DFT results

[an optimally tuned hybrid (PBE-based, with a spin-orbit correction)] Ag₄CdSi₂S₇ [Cc]: computed lowest direct band gap minus fundamental band gap from the optimally tuned hybrid = 0.31 eV
[r²SCAN] Mn₂FeSi(110) [F4̄3m]: ΔE_O* (r2SCAN) = -1.38 eV, ΔE_N* (r2SCAN) = -1.10 eV, E_ads(N) − E_ads(O) (r2SCAN) = 0.281 eV
[HSE06] Gd₇InNb₈O₃₂ [C2]: computed electronic band gap Eg with SOC included = 4.90 eV
[r²SCAN] SmPt₄Al₆ [P6̄m2], F interstitial defect (Fᵢ) (remark: 4f moments left out): binding energy of a single interstitial F atom = 1.99 eV, volume change on inserting one F atom = 9.3 Å³, change in total magnetic moment of the cell on adding one F atom = 0.00 μB
[r2SCAN+rVV10] Lu₂FeC₄ [Ibam]: bulk modulus B0 = 168 GPa
[r2SCAN+rVV10] D019 WIr₃ [P6₃/mmc]: E_form = -0.37 eV/atom
[r²SCAN] V₃W₂Mo [P3̄m1]: density = 11.87 g/cm3, formation energy ΔEcp relative to the most competing phases = 8 meV/atom, cohesive energy per atom = 6.03 eV/atom, DOS at EF = 0.80 per eV per atom
[r²SCAN] Mn5Sn3 [P63/mcm]: computed VBM–CBM gap = 0.00 eV
[HSE06] rutile HfO₂ [P4₂/mnm]: computed minimum direct band gap = 5.63 eV, computed electronic band gap Eg with SOC included = 5.63 eV; vs observed: HfO2 (amorphous): band gap = 5.7 eV (electron energy loss spectroscopy); HfO2 (monoclinic, P21/c): smallest direct gap = 5.61 eV (powder, 300 K, diffuse reflectance)
[the study of a defect (r2SCAN, against HSE06's band edges, with one trapped carrier's self-interaction removed)] SrSiN2 [P21/c], interstitial Au: energy of formation of the defect with the Fermi energy at the gap centre, in the growth limit that favours it = 4.84 eV, gold interstitial defect formation energy relative to the pure element, with the Fermi level at midgap = 4.47 eV
[an optimally tuned hybrid (PBE-based, with a spin-orbit correction)] Zn₃BeSe₄ [I4̄2m]: computed lowest direct band gap minus fundamental band gap from the optimally tuned hybrid = 0.00 eV
[r²SCAN] LiCu₅B₁₂O₂₄ [I4̄], neutral vacant O site (VO): net magnetic moment of the vacancy supercell relative to the pristine supercell = 2 μB
[r2SCAN+rVV10] Ba₂GeTe₂S₂ [P2₁/m]: volume = 31.8 A^3/atom
[r²SCAN] Ni₄GeSi₃ [P2₁/m], Al interstitial defect (Alᵢ) (remark: with one Ni atom pushed out of its site): voltage on addition of one Al atom = -0.55 V, volume change on inserting one Al atom = 19.6 Å³
[r2SCAN+rVV10] K2ZnSe2 [Ibam], neutral Se vacancy: net magnetic moment of the vacancy supercell relative to the pristine supercell = 0.00 μB
[r²SCAN] Mg5Pt3 [C2/m], neutral Pt vacancy, Pt-rich: ΔEf = 1.88 eV
[scattering in proportion to the density of states in r2SCAN with spin-orbit coupling] Ag2CdSnTeSe3 [Cm], temperature: 300, doping: 20: S (p = 10²⁰ cm⁻³, T = 300 K, τ⁻¹ ∝ DOS) = 30 μV K⁻¹
[r2SCAN+rVV10] zinc-blende MgTe: E_form = -1.03 eV/atom; vs observed: MgTe (wurtzite, P63mc): formation enthalpy = -209.2 kJ/mol (298 K)
[r2SCAN+rVV10] NbSe₂ [Pmmn]: E_form = -0.99 eV/atom
[r²SCAN] NaV₄O₈ [Cm]: E_form = -2.57 eV/atom
[r²SCAN] Sr₂BN₂F [Pnma]: volume = 16.4 A^3/atom; vs observed: volume = 16.40 Å³/atom (diffraction)
[r²SCAN] AcAs₅(100) [P2₁/m]: valence band maximum below the vacuum level = 4.00 eV
[r2SCAN+rVV10] Tm2InTe [P4/mmm] (remark: 4f moments left out): largest atomic magnetic moment = 0.19 μB, saturation magnetisation μ_0M_s = 0.00 T, modulus of the electron spin polarization P(EF) = 0.00 %, min(E_non-FM) − EFM = -11 meV per magnetic atom
[r²SCAN] Li [Im3̄m]: E_form = 0.00 eV/atom
[r2SCAN+rVV10] InGaBr₃ [P2₁/c]: density = 4.36 g/cm3, formation energy ΔEcp relative to the most competing phases = -11 meV/atom, cohesive energy per atom = 2.85 eV/atom
[r2SCAN+rVV10] MgHg₂Te₃ [Cc]: magnetic moment = 0.00 Bohr magnetons per atom
[r2SCANh] Cu₃VTe₄ [P4̄3m]: computed VBM–CBM gap = 1.25 eV
[the study of a defect (r2SCAN, against HSE06's band edges)] LaBiO₃ [R3c], substitutional Hg impurity at the Bi site (HgBi): energy of formation of the defect with the Fermi energy at the gap centre, in the growth limit that favours it = 0.55 eV
[r²SCAN] Fe₃Co₄(110) [I4/mmm] (remark: on (110), next to Co and Fe): r2SCAN activation energy for dissociation of adsorbed H₂O = 0.68 eV, energy barrier for dissociating gaseous H₂O on the surface (r²SCAN) = 0.12 eV, r2SCAN energy of H₂O fragments coadsorbed on neighboring sites = -1.86 eV, r2SCAN transition-state energy for H₂O dissociation = 0.122 eV
[r²SCAN] LiCuVO4 [Imma]: largest atomic magnetic moment = 0.67 μB, saturation magnetisation μ_0M_s = 0.00 T, min(E_non-FM) − EFM = -4 meV per magnetic atom; vs observed: ordered moment = 0.31 μB (orthorhombically distorted inverse spinel, single crystal, for Cu, elastic neutron diffraction), saturation moment per atom = 0.1643 μB (single crystal, in a saturating field, along c, 1.3 K, pulsed-field magnetisation)
[RPBE] Au2PbSb [P-6m2], (10-10) surface (remark: on the Sb side of (10−10), next to Sb): DFT-RPBE H₂O dissociation barrier starting from the gas-phase molecule = 1.19 eV, RPBE transition-state energy for H₂O dissociation = 1.19 eV
[r²SCAN] BiMnO3 [Pnma], (100) surface: surface energy = 0.69 J m-2